{"formula": "RbLiMgO2", "sg": "C2/m", "xc": "PBEsol", "volume [Å³ per atom]": 14}
{"formula": "cristobalite-type AlPO4", "sg": "I-4", "xc": "r2SCAN", "volume [Å³ per atom]": 15, "measured": "AlPO4 (P3121): volume = 12.86 Å³/atom (diffraction)"}
{"formula": "Sc2NiIn", "sg": "P4/mmm", "xc": "PBEsol", "volume [Å³ per atom]": 18}
{"formula": "KAcTe2", "sg": "R-3m", "xc": "HISS+SOC", "volume [Å³ per atom]": 42}
{"formula": "SrCu4P2", "sg": "R-3m", "xc": "PBEsol", "volume [Å³ per atom]": 15}
{"formula": "Bi2O2Se", "sg": "I4/mmm", "case": "+0.5% uniaxial strain along [001]", "xc": "TM", "volume [Å³ per atom]": 18, "measured": "unstrained Bi2O2Se (I4/mmm): volume = 18.49 Å³/atom (diffraction)"}
{"formula": "ordered Ga0.75Al0.25P", "sg": "R3m", "case": "-0.8% uniaxial strain along [0001]", "xc": "PBEsol", "volume [Å³ per atom]": 20}
{"formula": "WVC2", "sg": "Pmm2", "xc": "r2SCAN-L", "volume [Å³ per atom]": 10}
{"formula": "PtSnSeS2", "sg": "C2/m", "xc": "r2SCAN+rVV10", "volume [Å³ per atom]": 25}
{"formula": "CsNaMg2P2", "sg": "P4mm", "xc": "PET-MAD-S 1.6+D3(BJ) (machine-learned potential)", "volume [Å³ per atom]": 26}
{"formula": "RbScCdF6", "sg": "P312", "xc": "r2SCAN+SOC", "volume [Å³ per atom]": 19}
{"formula": "Ti6Mn3TlSn2", "sg": "Cmmm", "xc": "PBEsol", "volume [Å³ per atom]": 16}
{"formula": "Na2CdSiSe2Te2", "sg": "C2", "xc": "PBEsol", "volume [Å³ per atom]": 27}
{"formula": "ordered Mg0.25Zn0.75O", "sg": "P3m1", "case": "+1.5% uniaxial strain along [0001]", "xc": "CHGNet 0.3.0 (machine-learned potential)", "volume [Å³ per atom]": 12}
{"formula": "HgCdC4N4S4", "sg": "I-4", "case": "+1.5% uniaxial strain along [100]", "xc": "PBEsol", "volume [Å³ per atom]": 21}
{"formula": "Sr2ZnAl3", "sg": "Cm", "xc": "r2SCAN", "volume [Å³ per atom]": 25}
{"formula": "Ca3Al2As4", "sg": "C2/c", "case": "+1.2% biaxial strain in the (010) plane", "xc": "PBEsol", "volume [Å³ per atom]": 24}
{"formula": "ZnGeAs2", "sg": "Pna21", "xc": "AM05", "volume [Å³ per atom]": 23, "measured": "ZnGeAs2 (I-42d): volume = 22.40 Å³/atom (diffraction)"}
{"formula": "LaScGa2", "sg": "P4/mmm", "case": "+1% uniaxial strain along [001]", "xc": "PBEsol", "volume [Å³ per atom]": 22}
{"formula": "HfAuAl", "sg": "P63/mmc", "xc": "HSE06", "volume [Å³ per atom]": 18}
{"formula": "WC-type HfS", "xc": "TM", "volume [Å³ per atom]": 17}
{"formula": "HfSnSi2CGe3", "sg": "Cm", "xc": "r2SCAN+SOC", "volume [Å³ per atom]": 20}
{"formula": "Mg3YPd4", "sg": "P4/mmm", "xc": "PBEsol", "volume [Å³ per atom]": 17}
{"formula": "TiSi2C3", "sg": "P3m1", "xc": "PBEsol", "volume [Å³ per atom]": 11}
{"formula": "HfMo2VC4", "sg": "I4/mmm", "xc": "PBEsol", "volume [Å³ per atom]": 10}
{"formula": "Ba3CaFe2Se9", "sg": "P3m1", "xc": "PBEsol", "remark": "not the ground state", "volume [Å³ per atom]": 27}
{"formula": "ordered In0.25Ga0.75N", "sg": "Pmm2", "case": "at 16 GPa", "xc": "r2SCAN", "volume [Å³ per atom]": 11}
{"formula": "Fe3GaPb2", "sg": "P6/mmm", "xc": "HSE06", "volume [Å³ per atom]": 20}
{"formula": "TiNi5P", "sg": "P4/mmm", "xc": "vdW-DF-C09", "volume [Å³ per atom]": 12}
{"formula": "theta-Al2O3", "sg": "C2/m", "case": "-1% biaxial strain in the (001) plane", "xc": "PET-MAD-S 1.6 (machine-learned potential)", "volume [Å³ per atom]": 9, "measured": "unstrained Al2O3 (C2/m): volume = 9.37 Å³/atom (diffraction)"}
{"formula": "In2CdF4", "sg": "I4/mmm", "case": "+1.2% biaxial strain in the (001) plane", "xc": "rVV10", "volume [Å³ per atom]": 18}
{"formula": "Cs2NaInH6", "sg": "Fm-3m", "case": "at 3 GPa", "xc": "PBEsol+D3(BJ)-ATM", "volume [Å³ per atom]": 14}